Calculated properties

HISS gives cubic RbK2P(110) in Fm-3m, cubic (8.4 Å film) (remark: doubtful: it includes the strain energy of another functional's geometry) a surface energy σ of 0.33 J m-2. PET-MAD-S 1.6 (machine-learned potential) gives B4As3P in P63mc a G_VRH of 128.2 GPa, a Hill-averaged Young's modulus of 294.4 GPa, a stiffness matrix element C11 of 326.9 GPa, a stiffness matrix element C12 of 60.03 GPa, a stiffness matrix element C13 of 27.85 GPa and a stiffness matrix element C33 of 368.5 GPa. PBEsol+DMFT predicts that TiCuSb in I4/mmm has a largest screened d-shell local moment in the paramagnetic phase of 0.200 μ_B, a largest instantaneous d-shell moment m_inst of 1.709 μ_B and a quasiparticle mass enhancement factor m*/m_b of 1.215. PBEsol gives a neutral zirconium vacancy defect (Vac_Zr) (13-fold site) in hexagonal Zr6CoSn2 in P-62m, hexagonal (27-atom cell, from the pure elements) a ΔE_f of 2.65 eV. PBEsol gives monoclinic GaAlPSb in P2/m, monoclinic a formation energy of -0.03 eV per atom. PBEsol gives the (100) surface of Ta2PtPd4 in C2/m (8.9 Å film) a work function of 4.60 eV. HSE06 predicts that trigonal SrZnBiH in P3m1, trigonal has an a-axis length of 4.540 Å, a cell length c of 5.081 Å, a calculated density of 6.645 g cm⁻³, an average nearest-neighbor distance ⟨d_NN⟩ of 2.197 Å and a closest atom–atom distance of 1.708 Å. r2SCAN+rVV10 gives a neutral scandium-on-zirconium antisite (Sc_Zr) in tetragonal Sc4ZrCu in P4/mmm, tetragonal (24-atom cell) a DOS within ~0.4 eV of E_F of 1.257 states/eV per atom. PBEsol gives Sn3Ge3Si10 in Cm a calculated HOMO-LUMO gap of 0.000 eV. LDA predicts that monoclinic Ga2Al3O8(100) in C2/m, monoclinic (13.5 Å film) (remark: doubtful: it includes the strain energy of another functional's geometry) has a surface energy σ of 1.24 J m-2. rev-vdW-DF2 gives the (100) surface of Sc2SbBi in Pbcm (8.3 Å film) (remark: doubtful: it includes the strain energy of another functional's geometry) a surface energy σ of 1.01 J m-2. r2SCAN predicts that the (100) face of monoclinic silver nickelate (AgNiO2) in C2/m, monoclinic (5.2 Å film) has a largest local spin magnetic moment μ_spin of 0.828 μ_B. HSE06 predicts that an aluminum dopant on a silicon site (Al_Si) in orthorhombic copper metasilicate (CuSiO3) in Pmma, orthorhombic (25% Al) (remark: not the ground state; doubtful) has a calculated largest gap near E_F of 2.403 eV. As measured, undoped CuSiO3 (dehydrated dioptase, R-3) has a band gap of 3.52 eV (powder, 300 K, UV-VIS reflectance). r2SCAN gives monoclinic CdHg2S3 in Cc, monoclinic a calculated bandgap of 0.35 eV. optB88-vdW gives tetragonal Y4SiGeS2(100) in I-4m2, tetragonal (8.5 Å film) a DOS within ~0.2 eV of E_F of 0.255 states/eV per atom. PBEsol predicts that monoclinic MgZn3Hf4N8 in C2, monoclinic (remark: doubtful: it relaxed to a cell whose proportions differ from the given one's by over 8%) has a formation energy of -1.11 eV per atom.